{"compound": "ordered Sn₀.₂₅Si₀.₂₅Ge₀.₅", "space_group": "R3m", "system": "-0.8% biaxial strain in the (0001) plane", "method": "DFT-LDA", "a [Å]": 4.054, "c [Å]": 40.33, "crystal density [g/cm³]": 5.069, "mean nearest-neighbor separation [Å]": 2.452, "minimum first-shell distance around Ge [Å]": 2.371, "longest Ge–neighbour distance in the first coordination sphere [Å]": 2.623}
{"compound": "Ca₂N (calcium subnitride)", "space_group": "R3̄m", "system": "on the lattice of Sr2N", "method": "DFT (PBEsol)", "basal-plane resistivity scaling figure of merit (ρ_0λ) [10⁻¹⁶ Ω m²]": 25.50, "ρ × λ parallel to the c axis [10⁻¹⁶ Ω m²]": 425.7}
{"compound": "MoP (molybdenum monophosphide)", "space_group": "P6̄m2", "system": "+2.4% biaxial strain in the (0001) plane, other dimensions held", "method": "PET-OMat-S (machine-learned potential)", "E(ε) − E(0) [meV/atom]": 20.93, "avg. in-plane stress (+ = tension) [GPa]": 9.309}
{"compound": "TaNbN2", "space_group": "Pmm2", "system": "+2% biaxial strain in the (001) plane", "method": "DFT (PBEsol)", "cell volume per atom [Å3/atom]": 11}
{"compound": "NbCu₂KSe₄", "space_group": "Ama2", "system": "-0.8% biaxial strain in the (001) plane", "method": "DFT (PBE)", "E(ε) − E(0) [meV/atom]": 0.536, "avg. in-plane stress (+ = tension) [GPa]": -0.306}
{"compound": "Al₂NP", "space_group": "R3m", "system": "+2% uniaxial strain along [1-100]", "method": "DFT (PBEsol)", "E(ε) − E(0) [meV/atom]": 2.140, "uniaxial stress σ (positive in tension) [GPa]": 2.656}
{"compound": "Pt₃Fe", "space_group": "P4/mmm", "method": "DFT (PBEsol)", "total magnetic moment per atom [μ_B/atom]": 0.0, "experimental value": "Fe0.25Pt0.75 (alloy, Fm-3m): saturation moment per atom = 0.94 μB (4.2 K, magnetization)"}
{"compound": "InGaS3", "space_group": "R3c", "system": "-3% biaxial strain in the (0001) plane", "method": "SevenNet-l3i5+D3(BJ) (machine-learned potential)", "remark": "without LO-TO splitting", "highest optical phonon frequency at Γ [1/cm]": 362}
{"compound": "SnGe₄SeTe₄", "space_group": "R3m", "method": "DFT (PBEsol)", "cell volume per atom [Å3/atom]": 26}
{"compound": "VBiPb₂O₆", "space_group": "Amm2", "method": "SevenNet-0 (machine-learned potential)", "lowest ω_opt(Γ) (< 0 if imaginary) [1/cm]": 40.93}
{"compound": "SnSb₂Te₄", "system": "2D sheet, -0.8% biaxial strain in its plane", "method": "PET-OMat-S (machine-learned potential)", "lowest ω_opt(Γ) (< 0 if imaginary) [1/cm]": 29.94}
{"compound": "θ-tantalum(III) nitride", "method": "r2SCAN meta-GGA", "lowest ω_opt(Γ) (< 0 if imaginary) [1/cm]": 527.3}
{"compound": "ZnGeN₂ (zinc germanium dinitride)", "space_group": "P6̄m2", "system": "at 6 GPa", "method": "PBE+D3(BJ)", "remark": "doubtful", "density of states within about 0.2 eV of the Fermi energy [states/eV per atom]": 0.304}
{"compound": "SiO₂ (silicon(IV) oxide)", "space_group": "I4/mmm", "system": "+1.5% biaxial strain in the (001) plane, other dimensions held", "method": "DFT (PBE)", "E(ε) − E(0) [meV/atom]": 6.210, "avg. in-plane stress (+ = tension) [GPa]": 3.763}
{"compound": "AlGa3P4", "space_group": "P-43m", "system": "+2.4% biaxial strain in the (001) plane, other dimensions held", "method": "HSE06@PBE", "calculated minimum direct band gap [eV]": 2.197}
{"compound": "D022 titanium trialuminide", "space_group": "I4/mmm", "method": "MACE-MPA-0 (machine-learned potential)", "cell volume per atom [Å3/atom]": 16}